In2AlPdRh2Zr3 [Amm2], +1% biaxial strain in the (001) plane
functional: HSE06 hybrid DFT
calculated E_gap: 0.00 eV

Ta3WSe8 [P-6m2]
functional: HSE06+D3(BJ)
calculated E_gap: 0.00 eV

cubic double perovskite NbScPb2O6
functional: DD-PBE0
remark: doubtful: the step to a band edge, which was taken from another method's bands, may not hold here
calculated E_gap: 3.86 eV
measured: NbScPb2O6 (alloy, Pm-3m): band gap 3.2 eV (optical absorption edge)

Ta2PdSe6 [C2/m], on the lattice of PdV2Se6
functional: DFT-LDA
calculated E_gap: 0.00 eV
measured: unstrained Ta2PdSe6 (C2/m): band gap 0 eV (a metal, no gap)